## hexagonal LaRh3Ga2 [P6/mmm]
r2SCAN meta-GGA results
volume per atom: 17.5 Å³/atom

## orthorhombic Ag2SbSeS2 [Cmc21]
r2SCAN+rVV10 results
volume per atom: 25.3 Å³/atom

## orthorhombic CdV2O(PO4)2 [Pnma]
r2SCAN+U results
volume per atom: 11.8 Å³/atom
measured: volume 11.70 Å³/atom (diffraction)

## orthorhombic ordered Ta0.5Nb0.5VNi [Amm2]
r2SCAN meta-GGA results
volume per atom: 13.8 Å³/atom